formula, symmetry, system, functional, remark, result, experiment
CaSnN2, Pna21, -, r²SCAN, -, crystal density 4.70 g/cm3; energy above the convex hull of competing phases 25 meV atom⁻¹; cohesive energy 4.31 eV/atom, -
Na2Cu(SO4)2·2H2O, P21/c, -, r²SCAN, -, average volume per atom 10.0 Å³ per atom, volume 10.13 Å³/atom (diffraction)
Cs3Co2Fe3O10, C2, -, r2SCAN+U, -, largest atom-resolved magnetic moment 3.64 Bohr magnetons; net magnetization 0.00 T; energy gain of the FM state over the most stable alternative spin configuration -542 meV per magnetic atom, -
NaYNiRuO6, Pc, -, r2SCAN+U, -, formation energy -1.97 eV/atom, -
iron orthosilicate spinel, -, -, r²SCAN, -, net magnetization 1.14 μ_B/atom, -
CeMgF6, R-3, -, r²SCAN, -, average volume per atom 15.7 Å³ per atom, -
Na2PdS2, Cmc21, -, HSE, -, net magnetization 0.00 μ_B/atom, -
KIrCl2F4, C2/c, -, r²SCAN, -, formation energy -1.75 eV/atom, -
Ta2C, Pnnm, -, GGA-PBE, -, average volume per atom 13.9 Å³ per atom, "Ta2C (P-3m1): volume 13.77 Å³/atom (293 K, diffraction)"
La2Ir5B4, Fmmm, -, GGA-PBE, -, bulk modulus K 206 GPa, -
LiSmSe2, I41/amd, -, HSE, 4f levels left out, calculated band gap 2.28 eV, -
VFeSb, P-3m1, NSP calculation, GGA-PBE, -, crystal density 8.49 g/cm3; cohesive energy 4.24 eV/atom; total density of states (TDOS) at EF 0.23 per eV per atom, -